{"formula": "TbCu4Al8", "sg": "I4/mmm", "xc": "r2SCAN", "spin polarization P of the electric current (P < 0 for minority spin) [%]": 0.00, "smallest unscreened plasma frequency for any polarisation direction [eV]": 4.38, "maximum directional plasma frequency ω_p,max [eV]": 4.57, "resistivity × mean free path (ρλ) [10⁻¹⁶ Ω m²]": 17.7, "ρλ along the best axis [10⁻¹⁶ Ω m²]": 16.6, "ρλ along the worst axis [10⁻¹⁶ Ω m²]": 18.3}
{"formula": "Cr5Al8", "sg": "R3m", "xc": "r2SCAN", "shear modulus μ [GPa]": 63, "tensile modulus [GPa]": 153}
{"formula": "SnTe2", "sg": "I4/mcm", "case": "(111) surface", "xc": "r2SCAN+rVV10", "surface formation energy [J m-2]": 0.3}
{"formula": "tetragonal Sn4SbTe3(001) surface", "sg": "I4/mmm", "xc": "r2SCAN+rVV10", "surface formation energy [J m-2]": 0.4}
{"formula": "triclinic Y7CdZr8N16 (yttrium cadmium zirconium nitride)", "sg": "P-1", "xc": "r2SCAN", "cell volume per atom [Å^3/atom]": 13}
{"formula": "orthorhombic Mn5Ge (manganese germanide)", "sg": "Cmmm", "xc": "r2SCAN", "bulk elastic modulus [GPa]": 73}
{"formula": "tetragonal Si2BAs", "sg": "I-42d", "case": "F interstitial (F_i)", "xc": "the study of a defect (r2SCAN, against HSE06's band edges)", "ΔH_f of the defect at E_F = E_VBM + E_g/2 in its most favorable growth limit [eV]": 3.10, "interstitial formation energy at mid-gap (elemental reference) [eV]": -1.12}
{"formula": "La4PS3", "sg": "I4/mmm", "xc": "r2SCAN+rVV10", "Wulff shape elongation": 1, "flatness of the Wulff polyhedron": 1, "mean surface energy of the equilibrium morphology [J m-2]": 0.84, "5 nm particle formation energy [eV/atom]": -2.138, "{001} Wulff area fraction [%]": 33.3}
{"formula": "tetragonal intermetallic Sc4Ni3Ru(104) surface", "sg": "P4/mmm", "xc": "r2SCAN", "r2SCAN energy change on adsorption of H2S without dissociation [eV]": -1.09}
{"formula": "rhombohedral Sc2MgO (scandium magnesium oxide)", "sg": "R-3m", "xc": "r2SCAN+rVV10", "heat of formation [eV/atom]": -1.6}
{"formula": "tetragonal PbLa2Se4 (lead lanthanum selenide)", "sg": "I-42d", "case": "(100) surface", "xc": "r2SCAN+rVV10", "surface formation energy [J m-2]": 0.6}
{"formula": "trigonal Ba7Nb4MoO20 (barium niobium molybdenum oxide)", "sg": "P3m1", "xc": "HSE06", "calculated direct band gap [eV]": 4.30, "calculated band gap including spin-orbit coupling [eV]": 4.25, "D_calc [g/cc]": 5.86, "energy relative to competing phases [meV/atom]": 5}
{"formula": "K2PtAs2", "sg": "Cmcm", "case": "(110) surface", "xc": "r2SCAN", "IP [eV]": 1.6}
{"formula": "orthorhombic Ag3PS4", "sg": "Pmn2_1", "xc": "HSE06", "calculated band gap [eV]": 2.3, "expt.": "band gap = 2.43 eV (powder, diffuse reflectance)"}
{"formula": "tetragonal intermetallic Fe3Co4Ga", "sg": "P4/mmm", "xc": "r2SCAN", "formation energy of the most stable exchange antisite pair [eV]": -0.07}
{"formula": "cubic La3In5O12 (lanthanum indium oxide)", "sg": "Ia-3d", "xc": "HSE06+D3", "calculated band gap [eV]": 3.8}
{"formula": "cubic SnS2 (tin sulfide)", "sg": "Fd-3m", "xc": "r2SCAN", "high-frequency dielectric constant ε_∞ (r2SCAN)": 6.32, "expt.": "SnS2 (P-3m1): electronic permittivity = 7.6 (in the basal plane, infrared reflectivity)"}
{"formula": "Mg7CdGe8As12P4", "sg": "P1", "xc": "r2SCANh", "net magnetic moment μ [μB/atom]": 0.0}
{"formula": "η-Zr3Zn3O(111) surface", "xc": "r2SCAN", "surface formation energy [J m-2]": 1.6}
{"formula": "tetragonal intermetallic DyNb2Ga4(112) surface", "sg": "I4/mmm", "xc": "r2SCAN", "electron work function [eV]": 4.0}
{"formula": "chalcopyrite ZnGeAs2", "xc": "r2SCAN+rVV10", "cell volume per atom [Å^3/atom]": 22, "expt.": "volume = 22.40 Å³/atom (diffraction)"}
{"formula": "LaAu2AlGe", "sg": "P4/nmm", "case": "neutral Al vacancy, Al-rich", "xc": "r2SCAN", "ΔE_f [eV]": 2.3}
{"formula": "Ni5Pt", "sg": "Cmmm", "case": "(151) surface", "xc": "r2SCAN", "electron work function [eV]": 4.8}
{"formula": "tetragonal MgCdSe2 (magnesium cadmium selenide)", "sg": "P-4m2", "xc": "r2SCAN+rVV10, harmonic", "min ω_opt(Γ) (r2SCAN, < 0 if imaginary) [1/cm]": 59, "maximum Γ-point phonon frequency ω_max (r²SCAN, no non-analytic term correction) [1/cm]": 287, "r2SCAN minimum phonon frequency ω_min over cell-doubling modes (< 0 if imaginary) [1/cm]": 35, "phonon ω_min (r2SCAN, negative if imaginary, else 0) [1/cm]": 0, "max. phonon freq. (r2SCAN) [1/cm]": 322, "first moment of the normalized r2SCAN phonon density of states [1/cm]": 158}
{"formula": "Cd6FeO8", "sg": "I4/mmm", "xc": "HSE06", "calculated band gap [eV]": 1.4}
{"formula": "Ag8Au(BC4N4)7(CN)4", "sg": "Cm", "xc": "r2SCAN", "shear modulus μ [GPa]": 3, "tensile modulus [GPa]": 9}
{"formula": "trigonal IrTe2 (iridium telluride)", "sg": "P-3m1", "xc": "r2SCAN+D4", "heat of formation [eV/atom]": -0.3}
{"formula": "rhombohedral TlGaF6 (thallium gallium fluoride)", "sg": "R-3", "xc": "DD-r2SCANH with spin-orbit coupling", "calculated band gap [eV]": 7.7}
{"formula": "monoclinic Sc6SeS3", "sg": "P2_1/m", "xc": "r2SCAN", "cell volume per atom [Å^3/atom]": 20}
{"formula": "triclinic Ag7Cd4CrSi4S16", "sg": "P1", "xc": "r2SCANh", "largest local moment [μB]": 3.87, "net magnetization [T]": 0.08}
{"formula": "cubic intermetallic HfNiBi(311) surface", "sg": "F-43m", "case": "spin-unpolarized", "xc": "r2SCAN+rVV10", "remark": "perhaps lowered by a distortion", "surface formation energy [J m-2]": 1.2}
{"formula": "monoclinic ScTa2S6 (scandium tantalum sulfide)", "sg": "C2/m", "xc": "r2SCAN+D4", "interlayer slip barrier per unit area [meV Å⁻²]": 2.03, "interlayer sliding barrier (at the harder gap if there are two) [meV Å⁻²]": 2.03}